{"compound": "Ta4Nb4Ru", "space_group": "I4/mmm", "method": "r²SCAN+rVV10", "cell volume per atom [Å3/atom]": 17.2}
{"compound": "D019 MoRh3", "measured": "volume 14.02 Å³/atom (diffraction)", "method": "DFT (r2SCAN)", "cell volume per atom [Å3/atom]": 14.0}
{"compound": "LiSr3Tl", "space_group": "Cmcm", "method": "DFT (PBEsol)", "cell volume per atom [Å3/atom]": 36.8}
{"compound": "RbMnTe2", "space_group": "I-4m2", "method": "DFT (r2SCAN)", "cell volume per atom [Å3/atom]": 35.5}
{"compound": "TbAl2Ge2", "space_group": "P-3m1", "measured": "volume 20.72 Å³/atom (diffraction)", "method": "vdW-DF-cx", "cell volume per atom [Å3/atom]": 20.5}
{"compound": "Mg2HgZnS4", "space_group": "I-42m", "method": "DFT (r2SCAN)", "cell volume per atom [Å3/atom]": 22.5}
{"compound": "SmZrSn", "space_group": "P4/nmm", "method": "DFT (r2SCAN)", "cell volume per atom [Å3/atom]": 27.3}
{"compound": "SrCaCoN2", "space_group": "C2/m", "method": "DFT (r2SCAN)", "cell volume per atom [Å3/atom]": 16.5}
{"compound": "Nd2Pt3Sn5", "space_group": "Cmc21", "method": "DFT (r2SCAN)", "cell volume per atom [Å3/atom]": 22.5}
{"compound": "Hf2GaN", "space_group": "P63/mmc", "method": "DFT (r2SCAN)", "cell volume per atom [Å3/atom]": 15.3}
{"compound": "Mg4ZnTe5", "space_group": "R3m", "method": "r²SCAN+rVV10", "cell volume per atom [Å3/atom]": 32.3}
{"compound": "Mg3Ga2S6", "space_group": "R3", "method": "hybrid DFT (HSE06)", "cell volume per atom [Å3/atom]": 23.2}
{"compound": "forsterite (Mg2SiO4)", "space_group": "Pnma", "measured": "volume 10.37 Å³/atom (diffraction)", "method": "r²SCAN+U", "cell volume per atom [Å3/atom]": 10.3}
{"compound": "Al2Se3", "space_group": "Cc", "measured": "volume 24.63 Å³/atom (diffraction)", "method": "hybrid DFT (HSE06)", "cell volume per atom [Å3/atom]": 25.4}
{"compound": "GaAlAsP", "space_group": "I212121", "method": "hybrid DFT (HSE06)", "cell volume per atom [Å3/atom]": 21.6}
{"compound": "KNdO2", "space_group": "R-3m", "method": "DFT (r2SCAN)", "cell volume per atom [Å3/atom]": 17.7}